We ran DD-r²SCANH with spin-orbit coupling on orthorhombic K₂Cu₂ZrTe₄ in Fmm2 and found that its calculated energy band gap is 1.53 eV.
When Heusler Au2ZrIn in Fm-3m is calculated with r²SCAN+rVV10, the heat of formation is -0.53 eV per atom.
When monoclinic Cu₂SnSeS₂ in Cc is calculated with r²SCAN+rVV10, the mass density is 5.20 g/cm³, the energy relative to competing phases is 21 meV/atom and the cohesive energy is 3.81 eV per atom.
When monoclinic Sc₅SiTe₅(010) in C2/m is calculated with r²SCAN, the electron work function is 4.05 eV.
When monoclinic MnSc₇In₈Se₁₆ in C2/m is calculated with HSEsol, the maximum magnetic moment on an individual atom is 4.46 μB and the μ_0M_s is 0.07 T.
When hexagonal ZrTi₂(202̄1) in P6/mmm is calculated with LDA, the surface energy γ is 2.10 J m-2.
We ran r²SCAN+rVV10 on rhombohedral CdAl₄As₄S in R3m and found that its total magnetic moment per atom is 0.00 μB/atom.
When a H interstitial defect (Hᵢ) in cubic Sm₃Cu₃Sb₄ in I4̄3d is calculated with the study of a defect (r²SCAN, against HSE06's band edges), the defect formation energy at mid-gap under the most favorable growth conditions is 1.38 eV.
When Cu2TiS4 in Imma is calculated with r²SCAN, the mass density is 4.05 g/cm³, the energy relative to competing phases is 46 meV/atom, the cohesive energy is 4.22 eV per atom and the Fermi-level density of states is 0.18 per eV per atom.
When triclinic Ag₂HgSnTeSe₃ in P1 is calculated with r²SCAN, the total magnetic moment per atom is 0.00 μB/atom.
We ran RPBE on rhombohedral Hf₂CN(101̄4) in R3̄m and found that its DFT-RPBE adsorption energy E_ads of N is 0.30 eV.
We ran r²SCAN+rVV10 on orthorhombic Mg₃CdSe₄ in Pmn2₁ and found that its modulus of rigidity is 16 GPa and its modulus of elasticity in tension is 43 GPa.
When tetragonal Mg₁₆MnCo₁₅Ge₁₆ in I4̄2m is calculated with r²SCAN (remark: the magnetic order is undecided), the maximum magnetic moment on an individual atom is 3.18 μB, the μ_0M_s is 0.03 T, the magnitude of the spin polarization at the Fermi level is 7 % and the min(E_non-FM) − EFM is 4 meV per magnetic atom.
We ran r²SCAN on tetragonal CrBe₁₆Sn₇Ge₈As₃₂ in P4̄ and found that its bulk modulus B0 is 72 GPa.
We ran r²SCAN on ZrW2 in Fd-3m and found that its volume per atom is 18.5 Å³ per atom. Measurements on ZrW2 (Fd-3m) find a volume of 18.51 Å³/atom (diffraction).
We ran r²SCAN on Nb36ZnGa17C18 in P-6m2 and found that its total magnetic moment per atom is 0.00 μB/atom.
We ran r²SCAN on the (10-1) surface of Nb11Ga4 in P2/m (remark: on the Nb3Ga side of (10−1), with the saddle 0.45 eV below the gas) and found that its DFT-r2SCAN reaction barrier for H₂ dissociation starting from the free molecule and clean surface is 0 eV.
When rhombohedral Hf₅N₄ in R3̄m is calculated with r²SCAN, the volume per atom is 12.8 Å³ per atom.
When ThSi2-type GdSi₂ is calculated with r²SCAN, the maximum magnetic moment on an individual atom is 7.08 μB, the μ_0M_s is 0.00 T, the magnitude of the spin polarization at the Fermi level is 0.00 % and the min(E_non-FM) − EFM is -31 meV per magnetic atom.
We ran r²SCAN+U on triclinic Ga₇Ti₈VF₄₈ in P1̄ and found that its bulk modulus B0 is 28 GPa.
When monoclinic La₄SnI₅ in C2/m is calculated with r²SCAN+rVV10, the modulus of rigidity is 13 GPa and the modulus of elasticity in tension is 32 GPa.
When hexagonal SrPd₂Ga₃ in P6/mmm is calculated with r²SCAN, the bulk modulus B0 is 94 GPa.
When ottemannite Sn₂S₃ (start: r²SCAN) is calculated with G0W0@r²SCAN, the minimum over k of Ec(k) − Ev(k) in r2SCAN-based G0W0 is 1.30 eV and the difference between the direct and fundamental band gaps (G0W0 from r2SCAN) is 0.05 eV.
We ran HSE06 on orthorhombic Sr₃P₄ in Fdd2 and found that its calculated Eg (direct) is 1.70 eV and its calculated SOC-corrected band gap is 1.49 eV.
When tetragonal In₂SnBi(102) in P4mm is calculated with RPBE, the surface energy γ is 0.18 J m-2.
We ran PBEsol on hexagonal Sc₂AsSe in P6₃/mmc and found that its total magnetic moment per atom is 0.00 μB/atom.
When hexagonal RbGe₃NbO₉(101̄0) in P6̄c2 is calculated with r²SCAN, the surface energy γ is 1.35 J m-2.
We ran r²SCAN on rhombohedral MgMnO₃ in R3̄ and found that its mass density is 4.39 g/cm³, its energy relative to competing phases is -6 meV/atom and its cohesive energy is 5.15 eV per atom.
We ran r²SCAN+U on triclinic Sr₁₅Cu₈GaIr₈O₄₈ in P1 and found that its volume per atom is 12.4 Å³ per atom.
We ran r²SCAN on the (010) surface of Cu2Mo3Se4 in P-1 (slab: large) and found that its r2SCAN-calculated adsorption energy E_ads for OH is 0.382 eV.
We ran HSE06 on triclinic La₂Si₃O₉ in P1̄ and found that its calculated Eg (direct) is 6.18 eV.
We ran r²SCAN on a neutral Ni vacancy in HoNiIr in Imma (Ni-rich) and found that its E_f is 2.01 eV.